Simulation summary

formula & space group & system & experimental value & functional & remark & result \\
\hline
Ti$_{5}$Ge$_{2}$Sb & #140 & - & - & DFT (r2SCAN) & - & lattice constant a 6.708 Å; lattice constant c 12.01 Å \\
Hf$_{4}$SiN$_{3}$ & #194 & O$_\text{N}$ (site 1 of 2), substituted fraction x = 1/18 & - & DFT (r2SCAN) & - & lattice constant a 3.210 Å; lattice constant c 23.68 Å; mean distance from the doped site to its 6 nearest neighbours 2.369 Å; change in volume per atom 0.260 % \\
RuMo & #5 & - & - & DFT (r2SCAN) & - & lattice constant a 8.281 Å; lattice constant b 4.811 Å; lattice constant c 5.183 Å; density 11.17 g/cm³; mean distance to the nearest neighbour 2.632 Å; β of the conventional cell 121.7 ° \\
NbRbS$_{3}$ & #8 & Bi$_\text{S}$ (site 3 of 4), substituted fraction x = 1/18 & - & DFT (PBEsol) & - & lattice constant a 9.673 Å; lattice constant b 14.00 Å; lattice constant c 6.090 Å; change in volume per atom -1.163 % \\
CeS2 & P4/nmm & P substituting for S (8-fold site), 1 in 16 & - & DFT (PBEsol) & - & lattice constant a 3.965 Å; lattice constant c 7.688 Å; mean distance from the doped site to its 8 nearest neighbours 2.702 Å; change in volume per atom -0.002 % \\
Ni$_{6}$MgGe$_{6}$ & #191 & - & - & DFT (r2SCAN) & - & lattice constant a 5.043 Å; lattice constant c 7.790 Å; density 7.863 g/cm³; mean distance to the nearest neighbour 2.457 Å; shortest distance between two atoms 2.429 Å \\
InAgSe$_{2}$ & #166 & Si$_\text{Ag}$, substituted fraction x = 1/7 & - & DFT (PBEsol) & - & lattice constant a 3.945 Å; lattice constant c 19.25 Å; mean distance from the doped site to its 6 nearest neighbours 2.658 Å; change in volume per atom -0.223 % \\
TlNaFr$_{2}$F$_{6}$ & #225 & O$_\text{F}$, O doping level: 4.17% & - & DFT (r2SCAN) & - & lattice constant a 9.111 Å; mean distance from the doped site to its 2 nearest neighbours 2.317 Å; change in volume per atom 0.211 % \\
Pt$_{2}$Ir$_{3}$La & #191 & Au$_\text{Pt}$, substituted fraction x = 1/12 & - & DFT (r2SCAN) & - & lattice constant a 5.372 Å; lattice constant c 4.350 Å; mean distance from the doped site to its 6 nearest neighbours 2.703 Å; change in volume per atom 0.324 % \\
GaNi$_{7}$As$_{2}$ & #139 & P$_\text{As}$, substituted fraction x = 1/10 & - & DFT (r2SCAN) & - & lattice constant a 3.636 Å; lattice constant c 18.49 Å; mean distance from the doped site to its 8 nearest neighbours 2.243 Å; change in volume per atom -0.745 % \\
Ga$_{4}$Au$_{3}$Sr$_{2}$Sb & #21 & In$_\text{Ga}$ (site 1 of 3), substituted fraction x = 1/12 & - & DFT (r2SCAN) & - & lattice constant a 6.359 Å; lattice constant b 6.418 Å; lattice constant c 11.07 Å; mean distance from the doped site to its 4 nearest neighbours 2.754 Å; change in volume per atom 1.305 % \\
AlAuSc & #190 & - & a = 7.229, c = 7.242 Å (single crystal, 295 K, single-crystal X-ray diffraction) & DFT (PBEsol) & doubtful: the k-mesh, or the interpolation on it, may be too coarse & lattice constant a 7.116 Å; lattice constant c 7.434 Å \\
Cu$_{3}$Ag$_{5}$ & #12 & Co$_\text{Cu}$ (12-fold site), substituted fraction x = 1/9 & - & DFT (r2SCAN) & - & lattice constant a 9.547 Å; lattice constant b 2.864 Å; lattice constant c 9.289 Å; mean distance from the doped site to its 12 nearest neighbours 2.691 Å; change in volume per atom 0.247 % \\
Zr$_{6}$SiSb$_{2}$ & #189 & - & - & DFT (r2SCAN) & - & lattice constant a 7.562 Å; lattice constant c 3.950 Å; density 6.951 g/cm³; mean distance to the nearest neighbour 2.844 Å; shortest distance between two atoms 2.689 Å \\
linzhiite (FeSi$_{2}$) & - & Na$_\text{Fe}$, Na doping level: 5.56% & - & DFT (r2SCAN) & - & lattice constant a 2.696 Å; lattice constant c 5.134 Å; mean distance from the doped site to its 8 nearest neighbours 2.496 Å; change in volume per atom 1.744 % \\
HfAg$_{2}$Rb$_{2}$S$_{4}$ & #21 & Cs$_\text{Rb}$, substituted fraction x = 1/8 & - & DFT (r2SCAN) & - & lattice constant a 6.100 Å; lattice constant b 13.57 Å; lattice constant c 6.076 Å; mean distance from the doped site to its 18 nearest neighbours 3.934 Å; change in volume per atom 0.919 % \\